Calculated properties

- nickeline (nickel arsenide) [P63/mmc, #194]: MACE-MPA-0 (machine-learned potential) mean atomic volume 14.6 Å³ per atom [lab value: volume = 14.07 Å³/atom (diffraction)]
- Hf2Au [I4/mmm], +1.5% biaxial strain in the (001) plane, other dimensions held: SCAN D(E) averaged from about 0.2 eV below to about 0.2 eV above E_F 0.367 states/eV per atom, average v_F 4.917 10⁵ m/s